{"formula": "OsFeNi₆", "sg": "C2/m", "case": "biaxial ε∥ = +3%, (001) plane", "xc": "PBE", "largest Os–ligand distance in the first coordination shell [Å]": 2.608, "strain perpendicular to the (001) plane [%]": -2.858}
{"formula": "wurtzite GaP", "sg": "P6₃mc", "case": "pressure: 2 GPa", "measured": "GaP (F-43m) at ambient pressure: volume = 20.24 Å³/atom (diffraction)", "xc": "vdW-DF-cx", "cell volume per atom [Å^3/atom]": 20.3}